DFT results

PBEsol run on wurtzite MgSe finished: volume = 26.2 Å^3/atom
PBE run on cubic CdZn₃O₄ (P4̄3m) finished: volume = 13.4 Å^3/atom
PBE run on orthorhombic Li₂SiO₃ (Cmc2₁) finished: volume = 10.1 Å^3/atom; vs expt.: volume 9.83 Å³/atom (298 K, diffraction)
PBEsol run on cubic Li₂O (Fm3̄m) finished: volume = 8.0 Å^3/atom; vs expt.: volume 8.23 Å³/atom (diffraction)
LDA run on hexagonal GaBNAs (P6̄m2) finished: volume = 15.3 Å^3/atom
MACE-MPA-0 (machine-learned potential) run on zinc-blende BP (F-43m), +1.5% uniaxial strain along [111] finished: volume = 11.7 Å^3/atom; vs expt.: unstrained BP (F-43m): volume 11.68 Å³/atom (diffraction)
r²SCAN run on alpha-Ti (P6₃/mmc), -1.6% biaxial strain in the (0001) plane finished: volume = 17.0 Å^3/atom; vs expt.: unstrained Ti (P63/mmc): volume 17.66 Å³/atom (diffraction)
PBE run on NaCl-type SnAs finished: volume = 24.5 Å^3/atom
PBEsol run on rhombohedral InBP₂ (R3m) finished: volume = 17.9 Å^3/atom
PBE run on zinc blende CdTe (F4̄3m) finished: volume = 36.2 Å^3/atom; vs expt.: volume 34.01 Å³/atom (diffraction)
EAM (force field) run on γ-TiCu, at 1.5 GPa finished: volume = 14.6 Å^3/atom; vs expt.: TiCu (P4/nmm) at ambient pressure: volume 14.22 Å³/atom (diffraction)
LDA run on trigonal InGaN₂ (P3m1) finished: volume = 13.2 Å^3/atom
PBEsol run on 3R-CaSi₂, -2.4% uniaxial strain along [1-100] finished: volume = 21.6 Å^3/atom; vs expt.: unstrained CaSi2 (P-3m1): volume 22.25 Å³/atom (diffraction)
r2SCAN+rVV10 run on Zn2SSe (P-4m2), -2% biaxial strain in the (001) plane finished: volume = 20.5 Å^3/atom
PBEsol run on tetragonal MgSnP (P4/nmm) finished: volume = 22.3 Å^3/atom
r²SCAN run on cubic Li₃Sb, -0.75% uniaxial strain along [111] finished: volume = 17.3 Å^3/atom; vs expt.: unstrained Li3Sb (Fm-3m): volume 17.64 Å³/atom (diffraction)